BaAg4Sn in F-43m | PBEsol (remark: without LO-TO splitting) | highest-frequency Γ mode without LO–TO splitting: 190 cm-1
Y2SiSe in R-3m | PBEsol (remark: without LO-TO splitting) | highest-frequency Γ mode without LO–TO splitting: 313 cm-1
Pb4Sn2STe5 in P3m1 | MACE-MPA-0 (machine-learned potential) (remark: without LO-TO splitting) | highest-frequency Γ mode without LO–TO splitting: 182 cm-1
Sr2WO4 in I4/mmm | PBEsol (remark: without LO-TO splitting) | highest-frequency Γ mode without LO–TO splitting: 733 cm-1
HgZnSi2O6 in P3m1 | MACE-MPA-0 (machine-learned potential) (remark: without LO-TO splitting) | highest-frequency Γ mode without LO–TO splitting: 928 cm-1
MgCoCuZn in Pmmm | SevenNet-l3i5 (machine-learned potential) (remark: without LO-TO splitting) | highest-frequency Γ mode without LO–TO splitting: 316 cm-1
Pb2Sn2MgTe5 in R3m | PET-OMat-S (machine-learned potential) (remark: without LO-TO splitting) | highest-frequency Γ mode without LO–TO splitting: 202 cm-1
BaCaMg4Sb4 in Cmmm | PET-OMAD-S (machine-learned potential) (remark: without LO-TO splitting) | highest-frequency Γ mode without LO–TO splitting: 302 cm-1
Ba3ZnP2O in P4/mmm | PBEsol (remark: without LO-TO splitting) | highest-frequency Γ mode without LO–TO splitting: 429 cm-1
MgK2SiSe4 in I-42m | r2SCAN (remark: without LO-TO splitting) | highest-frequency Γ mode without LO–TO splitting: 434 cm-1
ordered GaSe0.5S0.5 in R3m | r²SCAN+D3(BJ) (remark: without LO-TO splitting) | highest-frequency Γ mode without LO–TO splitting: 343 cm-1; vs lab value: GaSe0.5S0.5 (alloy, layered hexagonal, P63/mmc): highest zone-centre phonon 340 cm⁻¹ (Raman spectroscopy)
LuAu2 in P6/mmm, uniaxial strain ∥ [0001]: +3.6%, transverse dimensions constant | r2SCAN (remark: without LO-TO splitting) | highest-frequency Γ mode without LO–TO splitting: 152 cm-1
MgTiN2 in I41/amd | PET-MAD-S 1.6 (machine-learned potential) (remark: without LO-TO splitting) | highest-frequency Γ mode without LO–TO splitting: 587 cm-1
C4H6Cl10Si4 in P-1, P = 8 GPa | rVV10 (remark: without LO-TO splitting) | highest-frequency Γ mode without LO–TO splitting: 3050 cm-1
Hf2TaCoSi4 in Pmm2 | MACE-MPA-0 (machine-learned potential) (remark: without LO-TO splitting) | highest-frequency Γ mode without LO–TO splitting: 390 cm-1
ScIrCoB2 in I-4m2 | PBEsol (remark: without LO-TO splitting) | highest-frequency Γ mode without LO–TO splitting: 597 cm-1